Computed values

- PbHfSe₃ (Pnma, No. 62): r2SCAN+rVV10 enthalpy of formation -1.18 eV/atom
- HfPtGe (Pnma, No. 62): r2SCAN enthalpy of formation -0.96 eV/atom
- LaIrIn (Pnma, No. 62): r2SCAN cell volume per atom 23.2 Å3/atom
- Al₄CON₂ (Pm, No. 6): HSE06 net magnetization 0.00 Bohr magnetons per atom
- orthorhombic barium fluoride: r2SCAN net magnetization 0.00 Bohr magnetons per atom
- alpha-platinum dioxide (P-3m1, No. 164): HSE06 calculated direct gap Eg^dir 3.51 eV
- BaLaSnS (Cmcm), (010) surface: r2SCAN work function φ 1.60 eV
- CaYS2 (P4/nmm): r2SCAN γ (most stable face and termination) 0.48 J m⁻²
- PbZn₄Sn₃O₁₂ (P1, No. 1), (01-1) surface: r2SCAN+rVV10 semilocal IP 7.70 eV, electron affinity Eea calculated with a semilocal XC functional 6.39 eV
- chromium oxybromide (Pmmn, No. 59), compare: mixture: RPBE V0 (RPBE) 22.06 Å3/atom, ΔEf (RPBE) -1.340 eV/atom, RPBE max. site moment 2.47 μB [expt.: volume 17.40 Å³/atom (diffraction)]
- Si: silicon with 1 B, 1 O and 1 H added, and 2 Si removed, structure 755b83: PBEsol E_rel (start = 0) -0.27 eV
- MgRh6P4 (P-6m2): r2SCAN enthalpy of formation -0.81 eV/atom